Simulation summary

compound & symmetry & theory & total magnetic moment per atom [Bohr magnetons per atom] & lab value \\
\hline
Mn$_2$V$_4$O$_{13}$ & C2 & r2SCAN+U & 0.00 & - \\
CeNiAs & P-6m2 & r²SCAN & 0.34 & - \\
La2ZnHfO6 & P21/c & r2SCANh & 0.00 & - \\
SrBe(OH)$_4$ & P2$_1$ & r2SCAN+rVV10 & 0.00 & - \\
LaMnCuGe$_2$ & Cccm & r²SCAN & 0.00 & - \\
ZrMnBe & Imma & r2SCAN+rVV10 & 0.00 & - \\
CaNi2GeAs & P4/nmm & r2SCAN+rVV10 & 0.00 & - \\
BaAu3Ge & P4/nmm & r²SCAN & 0.00 & - \\
Hf$_2$GeO$_6$ & C2 & PBE & 0.00 & - \\
Hg$_2$SnS$_4$ & I-4 & r²SCAN & 0.00 & - \\
MgNiGe & P4/nmm & r2SCAN+rVV10 & 0.00 & - \\
Cs$_3$BeHBr$_4$ & C2/m & HSE06+D3 & 0.00 & - \\
TiMo$_6$Mn & I4/mmm & r²SCAN & 0.18 & - \\
WMnK₂O₅ & #99 & r2SCAN+U & 0.00 & - \\
Os$_9$Zn$_2$B$_8$ & R3m & PBE & 0.00 & - \\
BiI3-type vanadium triiodide & - & r2SCAN+rVV10 & 0.00 & saturation moment per atom = 0.3 μB (magnetization) \\
KPbO(BO3) & P21/m & r²SCAN & 0.00 & - \\
Li$_2$GaBO$_4$ & I-4 & r²SCAN & 0.00 & - \\
IrSi$_3$BP$_4$ & P1 & PBE & 0.00 & - \\
Mo$_3$N$_4$Te$_7$I$_4$ & P1 & r2SCAN+rVV10 & 0.00 & - \\
Be$_2$(CO$_3$)F$_2$ & Cmm2 & r²SCAN & 0.00 & - \\
KLaSi & P6$_3$/mmc & r²SCAN & 0.00 & - \\
BiTeCl & P63mc & HSE06+D3 & 0.00 & - \\
Li3TlSnSe4 & P-43m & r²SCAN & 0.00 & - \\